According to r²SCAN, CrFeO₅Zn₂ in P6₃/mmc, hexagonal has a highest spin moment of any atom of 4.130 Bohr magnetons.
At the GFN1-xTB (tight binding) level, CoNiSi₂ in P4/mmm, tetragonal ((100) biaxial strain, ε = -1.2%) shows an E(ε) − E(0) of -0.585 meV atom⁻¹ and a mean in-plane normal stress in the tension-positive convention of 0.693 GPa.
According to HSE06@PBE, ordered W₀.₂₅Mo₀.₇₅S₂ in Pmm2, orthorhombic ((010) biaxial strain, ε = +3%) has a calculated bandgap of 0.88 eV.
At the r²SCAN level, ThPt5 in P6/mmm (remark: doubtful: it includes the strain energy of another functional's geometry) shows a formation energy per atom of -0.86 eV atom⁻¹.
At the PBE level, Co₂FePt in P2/m, monoclinic shows a density of electronic states g(E) within roughly 0.2 eV on either side of the Fermi level of 0.894 states/eV per atom, an average Fermi velocity of 3.001 10⁵ m/s, a spin polarisation near the Fermi level of -60.58 % and a highest spin moment of any atom of 2.727 Bohr magnetons.
At the PBEsol level, As₄LaMg₄Na in P2/m, monoclinic shows a hole conductivity effective mass (directional harmonic mean) of 0.268 m_e, an arithmetic mean of the Voigt and Reuss shear moduli of 33.42 GPa and a Hill Young's modulus E_H of 82.47 GPa.
According to r²SCAN, AlInO₆Sc₂ in P6̄m2, hexagonal (using the Sc₂YAlO₆ cell parameters) has a calculated direct band gap of 3.069 eV.
At the GFN1-xTB (tight binding) level, GeN₄Si₂ in P2₁/m, monoclinic ((010) biaxial strain, ε = +0.5%) shows a V/N of 11.9 Å^3/atom.
At the HSE06 level, a two-dimensional (2D) nanosheet of Bi₂STe₂ (+2.4% uniaxial strain along the shortest lattice vector) shows a calculated bandgap of 1.36 eV.
At the HSE03 level, ordered AlP₀.₅As₀.₅ in R3m, rhombohedral shows a calculated bandgap of 1.88 eV.
At the r²SCAN level, Pb3Sn2S4Se in Cm shows a hole conductivity effective mass (directional harmonic mean) of 0.105 m_e.
At the r²SCAN+rVV10 level, CoH₄LiO₄ in P1̄, triclinic shows a calculated bandgap of 1.95 eV.
According to PBEsol, Co2ZrSi2 in I4/mmm (-1% biaxial strain in the (001) plane) has a lattice parameter a of 3.672 angstrom, a unit cell dimension c of 9.675 angstrom, a calculated density of 6.752 g cm⁻³, a mean nearest-neighbour distance of 2.345 angstrom, a min. Zr–1NN distance of 2.849 angstrom and a maximum first-shell Zr–neighbour separation r_max of 3.037 angstrom.
According to PBEsol, CrMnB8 in C2/m (+0.5% biaxial strain in the (001) plane) has a magnetic moment of 0.05 Bohr magnetons per atom.
At the PBE level, MnFe3 in C2/m (+2% biaxial strain in the (001) plane) (remark: doubtful) shows a maximum first-shell Fe–neighbour separation r_max of 2.567 angstrom and a strain component in the direction normal to (001) of -1.011 %.
At the PBE+SOC level, AgBa₆In in P6̄m2, hexagonal (external pressure of 0.5 GPa) shows a density of electronic states g(E) within roughly 0.2 eV on either side of the Fermi level of 1.407 states/eV per atom.
At the MACE-MPA-0 (machine-learned potential) level, Li₂S₄SbSc in C2/m, monoclinic shows an arithmetic mean of the Voigt and Reuss shear moduli of 26.82 GPa, a Hill Young's modulus E_H of 68.17 GPa, a ν_H of 0.271, an isotropic aggregate V_P of 5.083 km/s, a polycrystalline transverse sound velocity of 2.849 km/s and a Debye temperature from elastic constants of 351.3 K.
According to PBEsol, Al₂NiRu in P4/mmm, tetragonal ((001) biaxial strain, ε = +3%) has a lattice parameter a of 3.062 angstrom, a unit cell dimension c of 5.560 angstrom, a calculated density of 6.806 g cm⁻³, a mean nearest-neighbour distance of 2.571 angstrom, a min. Ru–1NN distance of 2.569 angstrom and a maximum first-shell Ru–neighbour separation r_max of 3.062 angstrom.
According to PBEsol, L10 AuNi (treated as non-magnetic) (remark: doubtful) has a density of electronic states g(E) within roughly 0.4 eV on either side of the Fermi level of 1.143 states/eV per atom.
At the PBE+D3(BJ) level, P₂Sb₂Se₃Te₃ in Pm, monoclinic shows a V/N of 26.6 Å^3/atom.
According to PBEsol, Ga₆NbTi in C2/m, monoclinic has a formation energy per atom of -0.42 eV atom⁻¹.
According to rev-vdW-DF2, HfPtS₂Se₂ in P3̄m1, trigonal has a V/N of 21.8 Å^3/atom.
At the PBE level, CoNiRuSi₆ in P3m1, trigonal ((0001) biaxial strain, ε = -1.5%) shows a density of electronic states g(E) within roughly 0.2 eV on either side of the Fermi level of 0.377 states/eV per atom, an E(ε) − E(0) of 4.022 meV atom⁻¹ and a mean in-plane normal stress in the tension-positive convention of -2.999 GPa.
According to PBE, CSiTa₂ in Pmm2, orthorhombic has a calculated density of 11.43 g cm⁻³, a mean nearest-neighbour distance of 2.365 angstrom, a lattice parameter a of 2.912 angstrom, a b-axis lattice constant of 3.075 angstrom, a unit cell dimension c of 6.520 angstrom and an average distance from the Ta site to the atoms in its nearest-neighbour shell of 2.248 angstrom.
According to PBE, Ge₃SSeTe in Cm, monoclinic (remark: doubtful: the gap is so narrow that the bands may be crossed or inverted) has a calculated direct band gap of 0.118 eV.
According to PBEsol, PtSi₄Ta₃ in Pm, monoclinic has a V/N of 15.1 Å^3/atom.
According to PBE+D3(BJ), S₂Se₂TaW in P6̄m2, hexagonal has a formation energy per atom of -0.82 eV atom⁻¹.
According to r²SCAN, GaZn in P4/mmm, tetragonal (using the AgZn cell parameters) has a density of electronic states g(E) within roughly 0.2 eV on either side of the Fermi level of 0.315 states/eV per atom and an average Fermi velocity of 16.74 10⁵ m/s.
According to PBEsol, CdGeH₂O₄ in Pm, monoclinic has a lattice parameter a of 4.574 angstrom, a b-axis lattice constant of 3.033 angstrom, a unit cell dimension c of 5.147 angstrom, a calculated density of 5.844 g cm⁻³, a mean nearest-neighbour distance of 1.400 angstrom and a conventional unit cell angle β of 92.56 °.
According to RPBE, Nb₃Si₄Zr in Pmm2, orthorhombic has a calculated bandgap of 0.00 eV.
According to PBEsol, Co₂Fe₃Pd in P3̄m1, trigonal has a density of electronic states g(E) within roughly 0.2 eV on either side of the Fermi level of 1.065 states/eV per atom, a spin polarisation near the Fermi level of -73.88 % and a highest spin moment of any atom of 2.756 Bohr magnetons.
According to PBEsol, CaH2 in Fm-3m has a V/N of 12.9 Å^3/atom. As measured, CaH2 (Pnma) has a volume of 11.98 Å³/atom (diffraction).